Computed values

When CdSO4 (Pmn21) is measured, the volume is 12.12 Å³/atom (diffraction). r2SCAN predicts that α-cadmium sulfate has a volume of 12.2 Å^3/atom.

As measured, Li (P63/mmc) has a volume of 21.34 Å³/atom (78 K, diffraction). PBEsol gives hcp Li (space group P63/mmc) a volume of 20.1 Å^3/atom.

r2SCAN predicts that PdTi5 (space group Cmmm) (+1% uniaxial strain along [100]) has a volume of 16.5 Å^3/atom.

vdW-DF3-opt1 gives Cl6Cs2InK (space group R-3) a volume of 31.4 Å^3/atom.

HSE06 gives Cd2In3MgSc6 (space group C2/m) a volume of 22.3 Å^3/atom.

LDA predicts that CaCs2O8S2 (space group R-3m) has a volume of 14.8 Å^3/atom.

r2SCAN predicts that Cd2SeTe (space group Pmc21) has a volume of 32.0 Å^3/atom.

PBEsol predicts that Mg2VO4 (space group C2/m) has a volume of 11.3 Å^3/atom.

As measured, RbMgCl3 (P63/mmc) has a volume of 25.54 Å³/atom (diffraction). r2SCAN+D4 predicts that rubidium magnesium chloride (RbMgCl3) (space group Pm-3m) has a volume of 24.8 Å^3/atom.

PBEsol predicts that FLaO3Te (space group P-1) (+1% uniaxial strain along [100]) has a volume of 19.4 Å^3/atom.

As measured, IrMo (Pmma) has a volume of 14.64 Å³/atom (diffraction). optPBE-vdW predicts that IrMo (space group P4/mmm) has a volume of 15.2 Å^3/atom.

r2SCAN predicts that Ta4V3 (space group P6/mmm) has a volume of 16.2 Å^3/atom.

PBEsol gives Ba4Cl3I2Sb (space group Cm) a volume of 42.2 Å^3/atom.

PET-OMat-S (machine-learned potential) gives Cd2Zn2S3Se (space group Pm) a volume of 23.9 Å^3/atom.

In the lab, WN (P-6m2) shows a volume of 10.23 Å³/atom (diffraction). PBEsol predicts that tungsten mononitride (WN) (space group Cm) has a volume of 10.8 Å^3/atom.

r2SCAN predicts that CsRb3TeSe (space group I212121) has a volume of 49.5 Å^3/atom.